Computed values

compound & symmetry & system & experiment & method & result \\
\hline
MgTiO3 & Pm-3m & at 8 GPa & MgTiO3 (R-3) at ambient pressure: volume 10.25 Å³/atom (diffraction) & CHGNet 0.3.0 (machine-learned potential) & volume per atom 10.9 Å^3/atom \\
1T-platinum diselenide & - & - & volume 20.18 Å³/atom (diffraction) & DFT-LDA & volume per atom 19.3 Å^3/atom \\
In4 S2 Se1 Te1 & P3m1 & - & - & PBE0 & calculated E_g 1.66 eV \\
AlNbO₄ (aluminum niobate) & P-4m2 & - & - & HSE06 hybrid DFT & calculated direct band gap 3.624 eV \\